First-principles data

[DFT (PBEsol)] Ti2MnPt2CoAl2 [P-4m2]: cell volume per atom = 13.5 Å3/atom
[MACE-MPA-0 (machine-learned potential)] MoW3Rh8 [P-1]: cell volume per atom = 14.6 Å3/atom
[PET-OMat-S+D3(BJ) (machine-learned potential)] C5H9NO3S [P1], at 1.5 GPa: cell volume per atom = 8.4 Å3/atom; vs measured: C5H9NO3S (P1) at ambient pressure: volume = 9.70 Å³/atom (298 K, diffraction)
[r2SCAN meta-GGA] Y3SiN [Cmcm], under biaxial strain of +0.5% in the (001) plane: cell volume per atom = 21.1 Å3/atom
[PET-OMat-S (machine-learned potential)] Mn3Nb2Ru3 [Cmmm]: cell volume per atom = 14.5 Å3/atom
[PET-OMat-S (machine-learned potential)] Ni5TlAs [P4/mmm]: cell volume per atom = 13.5 Å3/atom
[DFT-LDA] Cs2MnCl4 [I4/mmm] (remark: not the ground state): cell volume per atom = 28.6 Å3/atom
[r²SCAN+D3(BJ)-ATM+SOC] C4SeS5 [Pc], at 2 GPa: cell volume per atom = 17.6 Å3/atom
[rev-vdW-DF2] ZrTa2S2Se4 [P3m1]: cell volume per atom = 22.7 Å3/atom
[PET-MAD-S 1.6 (machine-learned potential)] MgPb3S3Se [R3m]: cell volume per atom = 25.0 Å3/atom
[PET-OMAD-S (machine-learned potential)] Ta3W13 [Amm2], under an applied pressure of 7.5 GPa: cell volume per atom = 15.6 Å3/atom
[r²SCAN+D3(BJ)] Hf3SSeTe4 [P3m1], under an applied pressure of 8 GPa: cell volume per atom = 23.9 Å3/atom